Q: What does PBE give for a free-standing 2D crystal of InSbSeTe2?
A: The lowest optical phonon at the zone centre (negative if imaginary) is 19.69 cm⁻¹.

Task: estimate the PBEsol result for SiAl2 (P6_222, #180).
Answer: calculated band gap 0.00 eV

Q: What does PET-OMat-S (machine-learned potential) give for C5SiN8 (I-4, #82)?
A: The formation energy is 0.48 eV/atom.

Task: estimate the LDA result for SnGeSiN4 (P2_1/m, #11) (-3% biaxial strain in the (001) plane, other dimensions held).
Answer: energy relative to the unstrained cell 32.02 meV/atom and mean in-plane stress, positive in tension -13.85 GPa

Task: estimate the LDA result for Ge11C3 (Cm) (remark: doubtful: it includes the strain energy of another functional's geometry).
Answer: formation energy 0.42 eV/atom

Q: What does PET-OMat-S (machine-learned potential) give for HfB (Fm-3m, #225) (on the lattice of HfC)?
A: The longitudinal speed of sound in a polycrystal is 6.002 km/s, the transverse speed of sound in a polycrystal is 3.300 km/s and the elastic Debye temperature is 471.5 K.

Task: estimate the r²SCAN result for HfP2S6 (Fdd2, #43).
Answer: calculated band gap 2.72 eV

Q: What does GW (G0W0@PBE) give for 3R-MoS2 (R3m, #160) (at 6 GPa)?
A: The calculated band gap is 0.81 eV.

Task: estimate the r²SCAN result for HfAl2MgO6 (R32, #155).
Answer: hole mass (harmonic mean over directions) 0.845 m_e

Q: What does PBE+U give for Cu3MnRb2F10 (P-1, #2)?
A: The net magnetic moment is 0.25 μB/atom.

Task: estimate the GW (G0W0@LDA) result for zinc-blende SnC (F-43m).
Answer: calculated smallest direct gap 1.398 eV

Task: estimate the GLLB-SC result for delafossite CuRhO2 (R-3m) (+1.6% uniaxial strain along [1-100], other dimensions held) (remark: doubtful).
Answer: mean electron effective mass 0.58 m_e

Q: What does PBEsol give for BiCuCs2Br6 (P4/mmm, #123)?
A: The volume is 33.6 Å³/atom.

Q: What does PBE give for HfSiO4 (P2, #3) (-0.75% uniaxial strain along [010]) (remark: doubtful)?
A: The hole mass (harmonic mean over directions) is 2.961 m_e.

When Li3Sb (α, Na3As type, P63/mmc) at ambient pressure is measured, the density is 2.96 g/cm³ (high-temperature modification). When Li3Sb (α, hexagonal, P63/mmc) at ambient pressure is measured, a = 4.701 Å.
Q: What does PBEsol give for hexagonal Li3Sb (P6_3/mmc, #194) (at 1.5 GPa)?
A: The lattice constant a is 4.576 Å, the lattice constant c is 8.117 Å, the density is 3.217 g/cm³, the mean distance to the nearest neighbour is 2.636 Å, the shortest distance from Li to its first shell of neighbours is 2.629 Å and the longest distance from Li to its first shell of neighbours is 3.004 Å.

Q: What does PBE give for ordered Hf0.5Ti0.5N (P4/mmm, #123)?
A: The bulk modulus is 266 GPa.

Q: What does SevenNet-l3i5 (machine-learned potential) give for Zn3V (Pm-3m, #221)?
A: The shear modulus (Hill average) is 44.08 GPa, the Young's modulus (Hill average) is 118.9 GPa, the elastic constant C11 is 158.8 GPa, the elastic constant C12 is 117.4 GPa, the elastic constant C44 is 72.77 GPa and the Poisson's ratio (Hill average) is 0.349.

Q: What does optB88-vdW give for ordered Hf0.4Zr0.6N (C2/m, #12)?
A: The density of states within about 0.2 eV of the Fermi level is 0.318 states/eV per atom.

Q: What does r²SCAN give for Ta3LuO9 (P2_1/m, #11) (-1.5% biaxial strain in the (100) plane)?
A: The energy relative to the unstrained cell is 6.102 meV/atom and the mean in-plane stress, positive in tension is -5.004 GPa.

Task: estimate the PBE result for tetragonal zircon VBiO4 (I4_1/amd, #141).
Answer: lowest optical phonon at the zone centre (negative if imaginary) 63.04 cm⁻¹ and mean electronic relative permittivity 5.673

In experiments on NiAl (Pm-3m), the volume is 11.96 Å³/atom (diffraction).
Task: estimate the PBEsol result for B2 NiAl (Pm-3m, #221).
Answer: volume 11.7 Å³/atom

Q: What does PET-MAD-S 1.6 (machine-learned potential) give for ordered Ge0.75Si0.25 (P3m1, #156) (-0.5% uniaxial strain along [0001])?
A: The volume is 22.1 Å³/atom.

Q: What does PBEsol give for GaIn3As3Sb (Pmm2, #25)?
A: The volume is 28.2 Å³/atom.

Q: What does GW (G0W0@PBEsol) give for CsHClF (Ima2, #46)?
A: The calculated smallest direct gap is 8.191 eV.